DFT results

1. C30H12O4 (P-1, #2), at 8 gigapascals: r²SCAN+D3(BJ) average electron effective mass 1.74 m0
2. K2SCl4I2 (I4/mmm): PET-OMat-S (machine-learned potential) (remark: without LO-TO splitting) highest phonon wavenumber at q = 0 (without LO–TO splitting) 314 cm-1
3. Mn2B (I4/mcm), -3% uniaxial strain along [100]: DFT (r2SCAN) calculated band gap 0.0 eV [lab value: unstrained Mn2B (phase not stated): band gap = 0 eV (a metal, no gap)]
4. PtSn2HfSe8 (P2/m, #10): HSE06+D3(BJ) calculated band gap 0.9 eV
5. Pb2SnSiAs4 (I-4): MS0 E_f 0.1 eV atom⁻¹
6. Hg4ZnSe2Te3 (I-4m2, #119), at the lattice parameters of CdHg4Se2Te3: SG4 second-order elastic constant C44 22.05 GPa, Hill-averaged Poisson ratio 0.316, longitudinal sound velocity vl (polycrystalline) 2.840 km s⁻¹, polycrystalline shear wave velocity 1.472 km s⁻¹, Debye temperature (elastic) 154.1 K
7. D8m W5Si3, at 6 gigapascals: OFR2 D(E) averaged from about 0.4 eV below to about 0.4 eV above EF 0.549 states/eV per atom
8. Hf4ZrS8Te2 (C2/m), at 2 GPa: SCAN+rVV10 D(E) averaged from about 0.4 eV below to about 0.4 eV above EF 0.172 states/eV per atom
9. Cs4IrS4 (C2/m): HISS (remark: not the ground state) GH 7.93 GPa, polycrystalline Young's modulus (Hill) 20.58 GPa, largest on-site spin moment 1.576 μ_B, Hill-averaged Poisson ratio 0.298, longitudinal sound velocity vl (polycrystalline) 2.511 km s⁻¹, polycrystalline shear wave velocity 1.346 km s⁻¹
10. Pt2Cu2Zn (R-3m): PET-OMat-S (machine-learned potential) second-order elastic constant C44 40.79 GPa, Hill-averaged Poisson ratio 0.338, longitudinal sound velocity vl (polycrystalline) 4.230 km s⁻¹, polycrystalline shear wave velocity 2.095 km s⁻¹, Debye temperature (elastic) 290.6 K
11. Pt3S2Se2Te2 (P3m1, #156), ε_[11-20] = -1.5%, uniaxial: rev-vdW-DF2 D(E) averaged from about 0.2 eV below to about 0.2 eV above EF 0.315 states/eV per atom, strain energy 1.625 meV/atom, uniaxial stress (+ tensile, − compressive) -1.665 GPa
12. Cs2RbKCd4P4 (C2/m), -1% biaxial strain in the (010) plane: PET-OMat-S (machine-learned potential) cell volume per atom 31 Å³ per atom
13. Ag3CuLaSi2 (Amm2, #38): vdW-DF-C09 calculated band gap 0.0 eV
14. BaLi2AsP (I4mm, #107): RPA@r²SCAN E_f -1.0 eV atom⁻¹
15. SnSb6Te10 (R-3m, #166): HSEsol calculated band gap 0.4 eV
16. A15 Zr3Au (Pm-3n): DFT (r2SCAN) unit cell dimension a 5.510 Å, mass density 9.343 g/cm3, average nearest-neighbor distance 2.836 Å, shortest Au–neighbor distance in the first coordination shell 3.080 Å, longest Au bond length in the first coordination shell 3.080 Å [lab value: a = 5.486 Å (diffraction)]
17. post-perovskite MgGeO3 (Cmcm, #63), ε_biax = +1% in the (001) plane, all other strains zero: DFT (r2SCAN) average electron effective mass 0.30 m0
18. V2SSe3 (Pmn21), +1.5% biaxial strain in the (001) plane: hybrid DFT (HSE06) (remark: doubtful: the run may have ended in a false, metastable or unconverged electronic or spin state) magnetic moment per atom 0.4 Bohr magnetons per atom
19. FePSe (P2_1/c, #14), ε_[001] = +0.75%, uniaxial: SevenNet-0 (machine-learned potential) strain energy 0.345 meV/atom, uniaxial stress (+ tensile, − compressive) 1.024 GPa
20. Zr2NiGa (P4/mmm): MACE-MPA-0 (machine-learned potential) bulk modulus 109 GPa
21. GaNb4C2 (R-3m, #166): hybrid DFT (HSE06) cell volume per atom 14 Å³ per atom
22. Sn2ZnCdCs4 (C2/m, #12): DFT (r2SCAN) (remark: without LO-TO splitting) highest phonon wavenumber at q = 0 (without LO–TO splitting) 221 cm-1
23. MnAg2 (C2/m), +1% biaxial strain in the (010) plane: PET-OMat-S (machine-learned potential) strain energy 0.699 meV/atom, mean in-plane stress (negative in compression) 0.661 GPa
24. Ga2Ru3Mo3 (R3m, #160): DFT-PBEsol cell volume per atom 14 Å³ per atom
25. SnMgF6 (R-3, #148): DFT-PBEsol cell volume per atom 14 Å³ per atom
26. Sc2Se2Te (Immm, #71), biaxially strained by +0.5% in the (001) plane: hybrid DFT (HSE06) unit cell dimension a 3.990 Å, lattice constant b 5.393 Å, c lattice constant 12.62 Å, mass density 4.593 g/cm3, average nearest-neighbor distance 2.734 Å, shortest Te–neighbor distance in the first coordination shell 2.907 Å
27. Al2CoSi2 (C2/m, #12): DFT (LDA) D(E) averaged from about 0.2 eV below to about 0.2 eV above EF 0.290 states/eV per atom
28. MoAl6O12 (R-3, #148): DFT-PBEsol (remark: doubtful) average electron effective mass 6.16 m0
29. InCuTe2 (Pmn2_1, #31): hybrid DFT (HSE06) calculated band gap 0.4 eV [lab value: InCuTe2 (chalcopyrite, I-42d): band gap = 1.01 eV]
30. Ba2OTe (P4/nmm, #129): DFT (r2SCAN) E_onset (α = 10 μm⁻¹) 3.241 eV, R at 589 nm 17.57 %, 589 nm refractive index 2.443, k (589 nm) 0.001, 193 nm refractive index 1.916, k (193 nm) 1.599
31. NbTiLu2O7 (Cmcm, #63): DFT (r2SCAN) largest on-site spin moment 0.936 μ_B
32. pyrochlore Sn2La2O7: DFT (r2SCAN) calculated band gap 3.5 eV [lab value: band gap = 4.5 eV (pyrochlore)]